Simulation summary

crystal & space group & system & lab value & theory & remark & mean atomic volume [Å³/atom] \\
\hline
Pb3Si13 & #160 & at p = 4 GPa & - & PBEsol & - & 22 \\
UCo2Si2 & #69 & - & - & MACE-MPA-0 (machine-learned potential) & - & 15 \\
Al2Ga3N3As2 & #5 & biaxially strained by +1.5% in the (001) plane & - & HSE06 & - & 15 \\
Ta2WMoSe8 & P-6m2 & -0.8% uniaxial strain along [11-20] & - & rev-vdW-DF2 & - & 21 \\
Ti2Ni & #140 & - & Ti2Ni (Fd-3m): volume 14.94 Å³/atom (diffraction) & MS-B86bl & - & 15 \\
PuIn2 & Cmmm & - & - & PET-OMat-S (machine-learned potential) & not the ground state & 26 \\
C4H9N5 & #15 & biaxially strained by -0.5% in the (001) plane & unstrained C4H9N5 (C2/c): volume 8.69 Å³/atom (150 K, diffraction) & HSE06+D3 & - & 8 \\
CuSn2O3 & P4mm & - & - & rev-vdW-DF2 & - & 16 \\
HgAsP & #24 & - & - & PBEsol & - & 24 \\
Ni2Al3 & #139 & - & - & MACE-MPA-0 (machine-learned potential) & - & 13 \\
CsICl6 & #148 & biaxially strained by -1.5% in the (0001) plane & - & PET-MAD-S 1.6 (machine-learned potential) & - & 31 \\
NaSeO4 & P-1 & - & - & r2SCAN & - & 14 \\